{"formula": "D019 Ti3Ga", "sg": "P63/mmc", "xc": "DFT-r2SCAN", "lattice constant a [Å]": 5.685, "c lattice constant [Å]": 4.617, "measured": "a = 5.75 Å (Ni3Sn type)"}
{"formula": "LuTaO4", "sg": "P2/c", "case": "(001) face, 7.9 Å thick film", "xc": "DFT-PBE", "calculated minimum vertical band gap [eV]": 3.133}
{"formula": "La2ScS3", "sg": "Immm", "xc": "WC", "calculated bandgap energy [eV]": 0.00}
{"formula": "HfZrO4", "sg": "P21", "xc": "SevenNet-l3i5 (machine-learned potential)", "formation energy from the elements [eV atom⁻¹]": -3.45}
{"formula": "galena (PbS)", "case": "(001) face, 12.0 Å thick film", "xc": "DFT-PBE", "mean nearest-neighbor separation [Å]": 2.757, "film thickness (nucleus to nucleus) [Å]": 8.923, "minimum nearest-neighbour distance [Å]": 2.750}
{"formula": "Ga2PAs", "sg": "C2/m", "case": "(001) face, 13.6 Å thick film", "xc": "DFT-PBE", "specific surface energy [J m-2]": 0.92}
{"formula": "rutile VO2", "case": "(100) face, 6.8 Å thick film", "xc": "DFT-r2SCAN", "DOS within ~0.2 eV of E_F [states/eV per atom]": 0.813}
{"formula": "Cu2Bi2Al2S3Cl8", "sg": "P63/m", "case": "Pb substituting for Bi, 1 in 4", "xc": "PBE+D3(BJ)", "calculated widest DOS gap near the Fermi level E_F [eV]": 0.980, "calculated occupied-unoccupied gap [eV]": 0.000}
{"formula": "K6MnCl8", "sg": "Fm-3m", "xc": "DFT-r2SCAN", "formation energy from the elements [eV atom⁻¹]": -2.12}
{"formula": "Hg2As3I", "sg": "C2/c", "case": "(001) surface, 4.2 Å film", "xc": "DFT-HSE06", "EA [eV]": 3.53}
{"formula": "L10 CoNi", "case": "(110) face, 8.6 Å thick film", "xc": "MEAM (force field)", "specific surface energy [J m-2]": 1.97}
{"formula": "tetradymite-type Sb2SeTe2", "case": "2D slab, 1-layer", "xc": "DFT (LDA)", "calculated minimum vertical band gap [eV]": 0.906, "measured": "bulk Sb2SeTe2 (R-3m): band gap 0.34 eV (296 K, optical transmission)"}
{"formula": "HfTe2", "sg": "P-3m1", "case": "2D slab, thickness of 3 layers", "xc": "rev-vdW-DF2", "cleavage energy [J m-2]": 0.38}
{"formula": "LaCo2Ge2", "sg": "I4/mmm", "xc": "DFT-r2SCAN", "DOS within ~0.2 eV of E_F [states/eV per atom]": 0.730}
{"formula": "Cd2SnGeO6", "sg": "R3", "case": "Bi-on-Ge substitution, site fraction 1/4", "xc": "PET-OMat-S (machine-learned potential)", "energy of substitution [eV]": 2.49}
{"formula": "W3Ge2Si4", "sg": "C2/m", "case": "Ga-on-Si substitution (next to 1 Ge, 4 Si and 5 W), x_Ga = 25%", "xc": "DFT-r2SCAN", "DOS within ~0.4 eV of E_F [states/eV per atom]": 0.253}